According to r2SCAN+U, interstitial Si in Ba2FeUO6 (Fm-3m) has a Si–host binding energy for a single guest atom of -0.75 eV, a volume change on inserting one Si atom of 43.7 Å3 and a net spin moment change of the simulation cell after inserting one silicon atom of -4 μB.
According to evGW0, (NO₂)NbF₆ (Cmmm) has a theoretical E_gap of 9.50 eV.
At the r2SCAN+U level, TiW₇Si₁₆O₄₈ (C2) (remark: the magnetic order is undecided) shows a maximum local magnetic moment of 0.92 μB, a magnetisation μ0M of 0.18 T and a ferromagnetic stabilization energy relative to the lowest competing magnetic order of 0.0 meV per magnetic atom.
According to r2SCAN+U, Ni₃Fe₄(PO₄)₆ (P1̄) has a G-modulus of 61 GPa and a tensile modulus of 156 GPa.
According to r²SCAN, the LaAlSi₂ (101̄3) surface (P3̄m1) has a workfunction of 3.94 eV.
At the PBEsol level, the YRu₃Si₂ (112̄1) surface (P6/mmm) shows a γ_surf of 2.03 J/m2.
At the HSE06 level, Cu₂HgSnTeS₃ (Cm) shows a theoretical lowest direct bandgap of 0.63 eV, a calculated density of 5.89 g/cm³ and an E_hull (compound itself excluded from the hull) of 50 meV per atom.
At the r²SCAN level, MnPd14Sb (P4/mmm) shows a particle elongation (Gibbs–Wulff construction) of 1, an ECS flatness of 1.003, a surface energy weighted by Wulff facet area fractions of 1.50 J/m2 and a formation energy ΔEf for a 5 nm crystallite of -0.025 eV per atom.
At the PBEsol level, the Ca₂Ir₂Zn (001) surface (Immm) shows a γ_surf of 0.89 J/m2.
At the r2SCAN+rVV10 level, V₅Te₄ (C2/m) (no spin) shows a calculated density of 6.94 g/cm³, a cohesive energy per atom of 4.26 eV per atom and a density of states at the Fermi level of 0.939 per eV per atom.
At the r²SCAN level, the (110) surface of Be2GeSiN4 (I-4) shows an electron affinity at the semilocal level of 2.77 eV and an ionization energy (IE) calculated with a semilocal XC functional of 6.83 eV.
According to r²SCAN, half-Heusler MnPdSb has a G-modulus of 29 GPa and a tensile modulus of 80 GPa.
According to r2SCAN+rVV10, KC₃O₄N₃ (C2/m) has a volume of 11.9 Å³/atom. When KC3O4N3 (C2/m) is measured, the volume is 12.27 Å³/atom (93 K, diffraction).
At the r²SCAN level, the (111) surface of Zr3P (P42/n) shows a workfunction of 3.59 eV.
At the r²SCAN level, Dy₂SbSe (Pmmn) (remark: 4f moments left out) shows a net spin moment of 0.00 μB/atom.
At the r²SCAN level, Nb3AlN (Cmcm) shows a bulk modulus B of 208 GPa.
According to r²SCAN, the Ba₄Hf₃O₁₀ (001) surface (I4/mmm) has a γ_surf of 0.57 J/m2.
At the r²SCAN level, CaIr₂Si (I4₁/amd) shows a G-modulus of 64 GPa and a tensile modulus of 169 GPa.
According to r²SCAN, Y4HfIr5 (P4/mmm) has a volume of 19.4 Å³/atom.
According to G0W0 with the Wannier-Mott model (from r2SCAN), CdSiN2 (Pna21) (remark: estimated for the indirect exciton, with the direct one at 3.52 eV, and with the binding by the Wannier-Mott model) has a theoretical Eg^opt (G0W0+BSE) of 2.97 eV.
According to r2SCAN+rVV10, Gd₂HgO₄ (C2/m) (remark: the magnetic order is undecided) has a maximum local magnetic moment of 6.84 μB, a magnetisation μ0M of 0.00 T and a ferromagnetic stabilization energy relative to the lowest competing magnetic order of -4 meV per magnetic atom.
At the r²SCAN level, CaZnPb (P6₃/mmc) shows a calculated density of 6.62 g/cm³, an E_hull (compound itself excluded from the hull) of 46 meV per atom, a cohesive energy per atom of 2.57 eV per atom and a density of states at the Fermi level of 0.07 per eV per atom.
According to r2SCAN, for its lowest face, MgTi (Cmme) has a surface energy of 1.06 J/m2 and a work function Φ of 4.13 eV.
At the r²SCAN level, In₆TeO₁₂ (R3̄) shows an energy cost of the most favourable interchange of two atoms of different species of 2.82 eV.
At the HSE06 level, HfNbO4 (I41md) shows a theoretical E_gap of 1.50 eV.
At the r²SCAN level, BaMg2Cu (Cmcm) shows a volume of 27.8 Å³/atom.
According to r²SCAN, Ba₂LaCu₂CoO₇ (Ima2) has a maximum local magnetic moment of 2.68 μB, a magnetisation μ0M of 0.01 T, a magnitude of the spin polarization at the Fermi level of 75 % and a ferromagnetic stabilization energy relative to the lowest competing magnetic order of -84 meV per magnetic atom.
At the r²SCAN level, the Ti₄TaMo (211̄) surface (C2/m) shows a γ_surf of 2.17 J/m2.
According to r²SCAN, the (012) surface of CsB3O5 (P212121) has a γ_surf of 0.50 J/m2.
At the HSE06 level, Rb3Hg2Cl2F5 (I4/mmm) shows a theoretical E_gap of 3.00 eV.
According to r²SCAN, MnPd₇Ge₂ (I4/mmm) has a theoretical E_gap of 0.00 eV.
According to r²SCAN, Sr₂InNbO₆ (I4/m) has a calculated density of 5.92 g/cm³ and a cohesive energy per atom of 5.84 eV per atom.